Computed values

Ta3Fe2Si3 in Cmcm / r²SCAN / volume 14 Å³/atom
rhombohedral silver fluoride Ag3F2 in R-3, No. 148 / HSE06 / volume 17 Å³/atom
rock-salt MgSe in Fm-3m, No. 225 / r²SCAN / volume 20 Å³/atom
Cr2As in P4/nmm / GGA-PBE / volume 13 Å³/atom; vs experiment: volume = 13.64 Å³/atom (diffraction)